orthorhombic Na2 S2 Zn1 (Ibam) | MACE-MPA-0 (machine-learned potential) | volume 21.6 Å³ per atom
Cd3ZnTeSe3 (R3m) | PBE | volume 29.7 Å³ per atom
orthorhombic Al1 Ga4 P5 (Imm2) | SevenNet-0 (machine-learned potential) | volume 20.9 Å³ per atom
trigonal Bi2 Mg2 Sr1 (P-3m1) | PET-MAD-S 1.6+D3(BJ) (machine-learned potential) | volume 31.7 Å³ per atom
monoclinic Cd2 Hg3 S3 Te3 Zn1 (Cm) | PET-OMat-S+D3(BJ) (machine-learned potential) | volume 29.1 Å³ per atom
rhombohedral O8 Sn1 Ti3 (R-3) | rigid-ion Morse (force field) | volume 10.2 Å³ per atom
face-centered cubic Au | SevenNet-0 (machine-learned potential) | volume 18.1 Å³ per atom [experiment: volume 16.88 Å³/atom (293 K, diffraction)]
rhombohedral Bi1 Li1 O3 (R-3) | PBE | volume 13.1 Å³ per atom